GdCuO2(11-20) surface in R-3m, no. 166 (thickness t = 3.6 Å) was studied in HSE06, where its largest spin moment on one atom equals 6.886 μB.

Fe7GaN2 in Fm-3m was studied in HSE06, where its largest spin moment on one atom equals 3.107 μB.

Within r²SCAN+rVV10, Sr2FeNbO6 in P21/c (remark: not the ground state) is found to have a largest spin moment on one atom of 4.063 μB.

Within r²SCAN+rVV10, Cs2NiP2S6 in P21/c is found to have a largest spin moment on one atom of 1.464 μB.

Within HSE06, Nb on the Ti site (Nb_Ti) in Tl3TiOF5 in P1, no. 1 (1 of 4 replaced) (remark: doubtful: two programs disagree under PBEsol) is found to have a largest spin moment on one atom of 0.495 μB.

Within rev-vdW-DF2+U, a neutral Cu interstitial in RaCuB2O5 in C2 (27-atom cell) is found to have a largest spin moment on one atom of 0.675 μB.

Within HSE06, Sr2MnO3Cl(100) surface in P4/nmm, no. 129 (thickness t = 7.7 Å) is found to have a largest spin moment on one atom of 3.474 μB.

NiS6F2 in C2/m, no. 12 was studied in HSE06 (remark: not the ground state), where its largest spin moment on one atom equals 1.723 μB.

Within LDA, CsFeMo2O8 in P-3m1, no. 164 (remark: not the ground state) is found to have a largest spin moment on one atom of 4.093 μB.

Within PBEsol, BaIrPtO6(11-20) surface in P312, no. 149 (thickness t = 10.6 Å) is found to have a largest spin moment on one atom of 0.527 μB.

The (10-10) surface of BaMnP2Se8 in P-3 (15.8 Å film) was studied in HSE06, where its largest spin moment on one atom equals 3.889 μB.

Within HSE06+D3(BJ), Hf2VS3Se3 in Cm, no. 8 is found to have a largest spin moment on one atom of 1.166 μB.

An atomically thin sheet of Cr2Se2ClI in Pmm2, no. 25 (2-layer slab) was studied in r²SCAN+rVV10, where its largest spin moment on one atom equals 3.018 μB.

Within r²SCAN+rVV10, Ca2VMnO7 in Cm, no. 8 is found to have a largest spin moment on one atom of 1.505 μB.

Within HSE12, Nb3VS6 in P6322, no. 182 is found to have a largest spin moment on one atom of 1.893 μB.

Within PBEsol, Mn3WO6 in R-3, no. 148 (remark: not the ground state) is found to have a largest spin moment on one atom of 4.094 μB. In the lab, Mn3WO6 (Ni3TeO6-type, R3) shows an ordered moment of 4.4 μB (for Mn, 5 K, neutron powder diffraction).

Within rVV10+SOC, an atomically thin sheet of UNI in P4/nmm, no. 129 (2-layer slab) is found to have a largest spin moment on one atom of 1.687 μB and a largest orbital moment on one atom, in size of 1.801 μB.

The (110) surface of SrReF6 in Fm-3m (9.2 Å film) was studied in PBEsol, where its largest spin moment on one atom equals 1.580 μB.

Within TASK, a neutral Bi antisite on the Se site (Bi_Se) (next to 6 Ba) in Ba2Bi2Se5 in P-3m1, no. 164 (36-site supercell) (remark: doubtful: differences from other cells or methods may come from unequal k-meshes, smearings or other settings) is found to have a largest spin moment on one atom of 0.354 μB.

Within HSE06, Sn on the vanadium site (Sn_V) (site 1 of 2) in V2NbMoTe8 in Pmm2, no. 25 (1 of 4 replaced) is found to have a largest spin moment on one atom of 1.909 μB.

An atomically thin sheet of CuV2F12 in P-1, no. 2 (1L) was studied in BEEF-vdW, where its largest spin moment on one atom equals 0.721 μB.

La3Cr2N6 in I4/mmm, no. 139 was studied in vdW-DF (remark: doubtful), where its largest spin moment on one atom equals 0.933 μB.

Within HSE06, the (001) surface of LiUN2 in I41/amd (5.5 Å film) is found to have a largest spin moment on one atom of 0.878 μB.

Within HSE06, Na4NpO5 in I4/m is found to have a largest spin moment on one atom of 1.237 μB.

Within HSE06, Nb on the Si site (Nb_Si) in orthorhombic MgSiN2 (1 of 8 replaced) (remark: doubtful: differences from other cells or methods may come from unequal k-meshes, smearings or other settings) is found to have a largest spin moment on one atom of 0.493 μB.

Sc3CrS6 in R-3, no. 148 was studied in r2SCAN, where its largest spin moment on one atom equals 2.833 μB.

Zr5Fe4Co(110) surface in P4/mmm, no. 123 (thickness t = 6.6 Å) was studied in HSE06, where its largest spin moment on one atom equals 2.921 μB.

Within HSE06, zircon-type GdCrO4(110) surface (thickness t = 5.1 Å) is found to have a largest spin moment on one atom of 6.922 μB.

CsCrTe2 in R-3m, no. 166 was studied in PBEsol+SOC, where its largest spin moment on one atom equals 3.157 μB and its largest orbital moment on one atom, in size equals 0.034 μB.

FeAlGe in I4mm, no. 107 was studied in r2SCAN, where its largest spin moment on one atom equals 1.310 μB.

The (110) surface of MnSn4Te5 in I4 (6.9 Å film) was studied in HSE12s (remark: not the ground state), where its largest spin moment on one atom equals 4.699 μB.

The (100) surface of Ba2UCuO6 in I4/m (5.7 Å film) was studied in r2SCAN (remark: doubtful: the result may have an error that comes from the set-up or the analysis), where its largest spin moment on one atom equals 0.531 μB.